{"formula": "V6AlGa", "sg": "P-4m2", "case": "-0.5% biaxial strain in the (001) plane", "xc": "r²SCAN", "density of states within about 0.4 eV of the Fermi energy [states/eV per atom]": 1.181, "spin polarisation near the Fermi level [%]": -12.94, "max. atomic spin moment m_s [μB]": 0.648}
{"formula": "triclinic C18H10Cl2O2S2", "sg": "P-1, #2", "case": "P = 1 GPa", "observed": "C18H10Cl2O2S2 (P-1) at ambient pressure: optical gap = 2.08 eV (295 K, optical spectroscopy)", "xc": "r²SCAN50", "calculated minimum direct band gap [eV]": 4.306}
{"formula": "trigonal MoSn2S2Se4", "sg": "P3m1, #156", "case": "P = 6 GPa", "xc": "r²SCAN+rVV10", "(V − V_0)/V_0 [%]": -10.97}
{"formula": "NaLuNi2F8", "sg": "I422", "xc": "PBE+U", "max. atomic spin moment m_s [μB]": 1.840}
{"formula": "Be2SnGePAs3", "sg": "P1", "xc": "HSE", "distance from germanium to the furthest atom in its first coordination sphere [Å]": 2.451}
{"formula": "Y2Rh5P2", "sg": "P4/mmm", "xc": "GGA-PBEsol", "bulk modulus B_0 [GPa]": 169}
{"formula": "orthorhombic ordered In0.75Ga0.25P0.5As0.5", "sg": "Amm2, #38", "xc": "LDA", "remark": "doubtful: it includes the strain energy of another functional's geometry", "heat of formation [eV atom⁻¹]": -0.22}
{"formula": "monoclinic Rb3NbCO8", "sg": "Cm, #8", "xc": "HSE", "calculated density [g/cm3]": 3.481, "average distance from each atom to its closest neighbor [Å]": 1.771, "cell length a [Å]": 9.446, "b [Å]": 9.870, "lattice parameter c [Å]": 6.037, "conventional unit-cell parameter β [°]": 124.0}
{"formula": "rhombohedral TlUF6", "sg": "R-3, #148", "xc": "r²SCAN", "remark": "doubtful", "shear modulus (VRH average) [GPa]": 8.92, "E_Hill [GPa]": 23.15, "elastic modulus C11 [GPa]": 42.65, "elastic modulus C12 [GPa]": 15.32, "elastic modulus C13 [GPa]": 6.32, "elastic modulus C33 [GPa]": 33.76}
{"formula": "ilmenite-type ZnGeO3", "sg": "R-3", "case": "-2.25% biaxial strain in the (11-20) plane", "xc": "rigid-ion Morse (force field)", "energy relative to the unstrained structure [meV atom⁻¹]": 12.19, "average of the two in-plane principal stresses (tension taken as positive) [GPa]": -9.306}
{"formula": "MnB4", "sg": "Immm", "case": "spins up-up-down", "xc": "r²SCAN+rVV10", "net magnetic moment μ [μ_B/atom]": 0.05}
{"formula": "rhombohedral Cu5Ge", "sg": "R32, #155", "xc": "LDA", "density of states within about 0.2 eV of the Fermi energy [states/eV per atom]": 0.276}
{"formula": "trigonal Ru5Pt2Si2Ge2", "sg": "P3m1, #156", "xc": "PET-OMat-S (machine-learned potential)", "heat of formation [eV atom⁻¹]": -0.20}
{"formula": "Ni", "sg": "Fm-3m", "case": "+1.5% biaxial strain in the (110) plane", "observed": "unstrained Ni (fcc, Fm-3m): saturation moment per atom = 0.6 μB", "xc": "LDA", "net magnetic moment μ [μ_B/atom]": 0.57}
{"formula": "hexagonal Kr", "sg": "P6_3/mmc, #194", "case": "+2% uniaxial deformation along [1-100]", "observed": "unstrained Kr (solid, Fm-3m): band gap = 11.7 eV (20 K, optical absorption)", "xc": "ωB97X", "calculated band gap E_g [eV]": 12.91}
{"formula": "trigonal ordered Cd0.75Zn0.25S0.25Se0.75", "sg": "P3m1, #156", "case": "-0.75% uniaxial deformation along [1-100]", "xc": "HSE", "mean atomic volume [Å^3/atom]": 26.6}
{"formula": "Ga4NP2As", "sg": "Pmm2", "case": "on the lattice of Al4NP2As", "xc": "LDA", "calculated minimum direct band gap [eV]": 0.295}
{"formula": "orthorhombic CoAl2TeO8", "sg": "Cmmm, #65", "xc": "SevenNet-l3i5 (machine-learned potential)", "shear modulus (VRH average) [GPa]": 80.32, "E_Hill [GPa]": 208.3, "VRH Poisson's ratio": 0.297, "longitudinal sound velocity v_l (polycrystalline) [km s⁻¹]": 7.386, "polycrystalline transverse sound velocity [km s⁻¹]": 3.971, "Θ_D (elastic) [K]": 612.5}
{"formula": "ScInSe3", "sg": "P21/m", "xc": "HSE", "calculated band gap E_g [eV]": 1.81}
{"formula": "Na2SeS", "sg": "P63mc", "xc": "r²SCAN", "direction-averaged hole mass m_h (harmonic mean) [m0]": 0.831}
{"formula": "tetragonal RuSi", "sg": "P4/nmm, #129", "observed": "RuSi (FeSi type, P213): density = 8.25 g/cm³", "xc": "r²SCAN", "cell length a [Å]": 3.087, "lattice parameter c [Å]": 5.536, "calculated density [g/cm3]": 8.133, "average distance from each atom to its closest neighbor [Å]": 2.399, "minimum distance from Ru to any other atom [Å]": 2.399}
{"formula": "orthorhombic Ca3ScNSb2", "sg": "Immm, #71", "case": "+1% uniaxial deformation along [010]", "xc": "BEEF-vdW", "density of states within about 0.2 eV of the Fermi energy [states/eV per atom]": 0.033, "energy relative to the unstrained structure [meV atom⁻¹]": 0.814, "stress along the uniaxial loading direction (positive for tension) [GPa]": 1.072}
{"formula": "trigonal ScAl3S4F4", "sg": "P3m1, #156", "xc": "HSE06+D3", "calculated minimum direct band gap [eV]": 4.785, "shear modulus (VRH average) [GPa]": 12.38, "E_Hill [GPa]": 32.01, "elastic modulus C11 [GPa]": 75.17, "elastic modulus C12 [GPa]": 29.41, "elastic modulus C13 [GPa]": 17.26}
{"formula": "Föppl-structure LiO", "case": "biaxially strained by -4.5% in the (10-10) plane, cell otherwise fixed", "observed": "unstrained LiO (P63/mmc): optical gap = 3.0 eV (powder, 295 K, UV/Vis diffuse reflectance)", "xc": "ωB97X", "calculated band gap E_g [eV]": 10.46}